Computed values

Compound & Symmetry & System & Functional & Atomic volume [Å3/atom] & measured \\
\hline
MgLaAlO$_4$ & I4mm & - & DFT-PBEsol & 11.8 & - \\
IrAg$_3$ & Pmm2 & - & DFT-PBEsol & 15.9 & - \\
Ge$_2$PbC$_3$ & P3m1 & under uniaxial strain of -0.75% in the [0001] direction & DFT-PBEsol & 14.2 & - \\
SnGe & Pmma & - & rSCAN & 29.0 & - \\
CsW$_2$N$_6$ & Fd$\bar{3}$m & - & DFT-PBE & 17.2 & - \\
InAlP$_2$ & R3m & at 8 GPa & DFT-PBE & 21.6 & - \\
ZnSnCSe & I212121 & -1.5% uniaxial strain along [010] & PBE+D3 & 19.7 & - \\
PtSn$_4$ & Ccce & - & DFT-PBEsol & 23.4 & volume 23.39 Å³/atom (diffraction) \\
Al$_7$InN$_4$P$_4$ & Cm & (010) in-plane biaxial strain of +1% & DFT-PBE & 15.8 & - \\
ScInGaAlO$_6$ & R3 & (0001) in-plane biaxial strain of -1.5% & MACE-MPA-0 (machine-learned potential) & 10.7 & - \\
RuMoN$_2$ & P$\bar{3}$m1 & - & revPBE & 10.1 & - \\
LiCuCl$_2$ & R$\bar{3}$m & at 3 GPa & DFT-PBE & 16.1 & - \\
In$_2$GaAlSb$_4$ & P3m1 & (0001) in-plane biaxial strain of +2.4% & DFT-r2SCAN & 33.4 & - \\
AlIn$_3$P$_4$ & P$\bar{4}$3m & - & WC & 24.5 & - \\
TiNbVN$_3$ & Imm2 & under uniaxial strain of +1.5% in the [100] direction & DFT-PBE & 9.8 & - \\
YIn2N3 & Immm & - & DFT-PBE & 13.6 & - \\